DFT results

Crystal; Symmetry; Case; observed; Functional; Remark; Result
Cu4Zr2SiGe3; Amm2, #38; -; -; PBEsol; doubtful: it relaxed to a cell whose proportions differ from the given one's by over 8%; volume per atom 15 Å³/atom
Rh6Al2B; Fm-3m; -; -; PET-MAD-S 1.6 (machine-learned potential); -; bulk modulus B 229 GPa
BiNa2SbSe4; P2/m, #10; -; -; PBEsol; without LO-TO splitting; maximum zone-center phonon frequency (no LO-TO splitting) 179 1/cm
rhombohedral GaLaO3; R-3c, #167; -; volume 11.91 Å³/atom (diffraction); PBEsol; -; volume per atom 12 Å³/atom
YSH; P63/mmc, #194; +1% equibiaxial strain in (11-20); -; PET-OMat-S (machine-learned potential); -; "E(ε) − E(0) 2.063 meV/atom; half-trace of the in-plane stress tensor (compression negative) 1.964 GPa"
MoV; P4/nmm, #129; 2/2 SL; -; PBEsol; -; "N(E) within ~0.4 eV of EF 0.808 states/eV per atom; Hill-averaged shear modulus GH 88.18 GPa; VRH Young's modulus 235.6 GPa; unscreened plasma energy averaged over polarisation directions 7.453 eV; unscreened plasma energy in the basal plane 7.548 eV; Drude plasma frequency for light polarized along c 7.258 eV"
rock-salt SnTe; Fm-3m; -; volume 31.45 Å³/atom (diffraction); BEEF-vdW; -; volume per atom 34 Å³/atom
K2Na2OSe; P4mm; -; -; LDA; -; volume per atom 21 Å³/atom
Sn4CuPd2; R-3m, #166; +1.6% equibiaxial strain in (10-10); -; MACE-MPA-0 (machine-learned potential); without LO-TO splitting; maximum zone-center phonon frequency (no LO-TO splitting) 182 1/cm
Mo2P3; P-6m2, #187; +2.25% equibiaxial strain in (0001); -; PBEsol; -; volume per atom 16 Å³/atom
ZnHg2Se3; P3m1, #156; at 4 gigapascals; -; Stillinger-Weber (force field); -; volume per atom 25 Å³/atom
anatase-type ZrO2; I41/amd; at 12 GPa; ZrO2 (phase not stated) at ambient pressure: refractive index 2.13; HSE06+BSE; -; "electron–hole binding energy of the lowest direct excitonic state 0.537 eV; index of refraction n at a wavelength of 589 nm accounting for electron-hole attraction 2.145"
AlV2; Cmcm, #63; (010) biaxial strain, ε∥ = +3%, ε⊥ = 0; -; r²SCAN; -; min. optical phonon freq. at Γ (imag. as negative) 141.7 1/cm
LaTi2Zn; P4/mmm; -; -; PBEsol; without LO-TO splitting; maximum zone-center phonon frequency (no LO-TO splitting) 220 1/cm
WH; P63/mmc; -4.5% biaxial strain in the (0001) plane, other dimensions held; -; TASK; -; "N(E) within ~0.2 eV of EF 0.307 states/eV per atom; mean Fermi velocity ⟨vF⟩ 5.576 10⁵ m/s"
InAlZn4La6; I4/mmm, #139; -; -; AM05; -; N(E) within ~0.4 eV of EF 0.904 states/eV per atom